We ran PET-OMat-S (machine-learned potential) on Ru2CoNiSi8 (space group Cm) (-2% uniaxial strain along [001]) and found that its volume per atom is 14 Å³ per atom.
We ran GFN1-xTB (tight binding) on Mo3ReS8 (space group Pmm2) (-3% biaxial strain in the (010) plane) (remark: doubtful: it relaxed to a cell whose proportions differ from the given one's by over 8%) and found that its volume per atom is 17 Å³ per atom.
We ran SevenNet-l3i5 (machine-learned potential) on V3ZrSi2Ge2 (space group Pm) and found that its volume per atom is 15 Å³ per atom.
When AlCl3 (space group C2/m) (uniaxially strained by -0.5% along [010]) is calculated with PBEsol+D3, the volume per atom is 21 Å³ per atom. When unstrained AlCl3 (C2/m) is measured, the volume is 22.09 Å³/atom (diffraction).
When CuAl (space group P4/mmm) ((110)-plane biaxial strain: -1%) is calculated with DFT (r2SCAN), the volume per atom is 13 Å³ per atom. In experiments on unstrained CuAl (C2/m), the volume is 14.03 Å³/atom (diffraction).
We ran Stillinger-Weber (force field) on ZnHgS2 (space group P63mc) (uniaxially strained by +2.25% along [1-100]) and found that its volume per atom is 22 Å³ per atom.
When In3GaSe4 (space group I-42m) is calculated with MACE-MPA-0 (machine-learned potential), the volume per atom is 28 Å³ per atom.
When Zr3CN (space group R-3) ((0001)-plane biaxial strain: -3%) is calculated with DFT (PBEsol), the volume per atom is 14 Å³ per atom.
We ran PET-MAD-S 1.6 (machine-learned potential) on alpha-cristobalite SiO2 (space group P43212) (at 7.5 GPa) and found that its volume per atom is 11 Å³ per atom. In the lab, SiO2 (P41212) at ambient pressure shows a volume of 14.27 Å³/atom (296 K, diffraction).
We ran PET-MAD-S 1.6 (machine-learned potential) on Al8Cu2PtRu (space group C222) ((001)-plane biaxial strain: -1.5%) and found that its volume per atom is 15 Å³ per atom.
We ran PET-MAD-S 1.6 (machine-learned potential) on cubic K2SnBr6 (space group Fm-3m) and found that its volume per atom is 33 Å³ per atom.
We ran SevenNet-0 (machine-learned potential) on PbCsF3 (space group I4/mcm) and found that its volume per atom is 23 Å³ per atom. Measurements on PbCsF3 (Pm-3m) find a volume of 22.12 Å³/atom (diffraction).
When GaYO3 (space group R32) is calculated with DFT (PBEsol), the volume per atom is 12 Å³ per atom.
We ran DFT (LDA) on SnPSe3 (space group P21/c) (uniaxially strained by -3% along [100]) and found that its volume per atom is 23 Å³ per atom. As measured, unstrained SnPSe3 (P21/c) has a volume of 25.23 Å³/atom (diffraction).
When ZnCu2GeTe4 (space group I-42m) ((001)-plane biaxial strain: +0.8%) is calculated with DFT (LDA), the volume per atom is 26 Å³ per atom.
When Cd3SeTe2 (space group I-4m2) is calculated with DFT (PBE), the volume per atom is 34 Å³ per atom.